Simulation summary

CrB-type ThRh / r2SCAN+rVV10 / average volume per atom 22.9 Å^3/atom
tetragonal Ca2FeO3Br (P4/nmm, tetragonal) / r2SCAN+U+rVV10 / average volume per atom 15.4 Å^3/atom
Cu5Ga3S7 (P1) / r2SCAN / average volume per atom 18.1 Å^3/atom
trigonal Al2Hf5N8 (P-3m1, trigonal) / r2SCAN / average volume per atom 11.4 Å^3/atom
tetragonal TmRhSi3 (P4/nmm, tetragonal) / r2SCAN / average volume per atom 16.5 Å^3/atom
tetragonal SrZnCl4 (I41/a, tetragonal) / r2SCAN / average volume per atom 25.4 Å^3/atom
orthorhombic Ba2CeO4 (Pbam, orthorhombic) / r2SCAN / average volume per atom 18.6 Å^3/atom
tetragonal LaIrSi3 (I4mm, tetragonal) / r2SCAN / average volume per atom 18.1 Å^3/atom [experimental value: volume 18.04 Å³/atom (diffraction)]
monoclinic PbSnGe2S4 (Pm, monoclinic) / rev-vdW-DF2 / average volume per atom 23.4 Å^3/atom
tetragonal YFeCoGe2 (I-4m2, tetragonal) / r2SCAN / average volume per atom 16.3 Å^3/atom
Hf9Pb2C8 (R-3m) / r2SCAN+rVV10 / average volume per atom 14.7 Å^3/atom
monoclinic K2Cu9S6 (Pm, monoclinic) / r2SCAN / average volume per atom 18.9 Å^3/atom
trigonal Bi2Hf4N3 (P-3m1, trigonal) / r2SCAN / average volume per atom 17.2 Å^3/atom
rhombohedral Hf4CS (R3m, rhombohedral) / r2SCAN / average volume per atom 17.6 Å^3/atom
orthorhombic RaZnOTe (Cmcm, orthorhombic) / r2SCAN / average volume per atom 24.9 Å^3/atom
Bi2Zn5Si4F36 (P-3) / HSE06+D3 / average volume per atom 12.1 Å^3/atom
CsCl-type caesium bromide (Pm-3m, cubic) / vdW-DF3-opt2 / average volume per atom 38.3 Å^3/atom
Mo3S6I2 (P-62m) / r2SCAN+D4 / average volume per atom 28.3 Å^3/atom
hexagonal LuPtIn (P-62m, hexagonal) / r2SCAN / average volume per atom 20.8 Å^3/atom
cubic AcTe (Fm-3m, cubic) / r2SCAN+rVV10 / average volume per atom 37.1 Å^3/atom
L12 PaIr3 / PBE / average volume per atom 17.0 Å^3/atom [experimental value: volume 16.57 Å³/atom (diffraction)]
tetragonal Sr2CaTeO6 (I4/m, tetragonal) / r2SCAN / average volume per atom 13.9 Å^3/atom [experimental value: Sr2CaTeO6 (P21/c): volume 13.91 Å³/atom (diffraction)]
orthorhombic Lu2CdS4 (Pnma, orthorhombic), spin polarization neglected / r2SCAN+rVV10 / average volume per atom 23.5 Å^3/atom [experimental value: Lu2CdS4 (Fd-3m): volume 23.41 Å³/atom (diffraction)]
Nd2CuAgPb2 (P3m1) / PBEsol / average volume per atom 24.3 Å^3/atom
scheelite-type SrZnF4 / r2SCAN / average volume per atom 14.4 Å^3/atom [experimental value: volume 14.42 Å³/atom (diffraction)]
tetragonal ordered Na0.2Li0.8H (I4/m, tetragonal) / PBEsol / average volume per atom 9.1 Å^3/atom
triclinic Cd2(PO4)(OH) (P-1, triclinic) / r2SCAN+rVV10 / average volume per atom 12.7 Å^3/atom
tetragonal Ta5WPb (P4/nmm, tetragonal) / r2SCAN+rVV10 / average volume per atom 19.2 Å^3/atom
monoclinic LiBeN (P21/c, monoclinic) / r2SCAN / average volume per atom 7.9 Å^3/atom [experimental value: volume 8.58 Å³/atom (diffraction)]
monoclinic TlBiCl6 (C2/m, monoclinic) / vdW-DF3-opt2 / average volume per atom 28.2 Å^3/atom
orthorhombic RuAl6 (Cmcm, orthorhombic) / r2SCAN / average volume per atom 15.5 Å^3/atom
PrFe2P2 (I4/mmm), no spin / r2SCAN / average volume per atom 15.3 Å^3/atom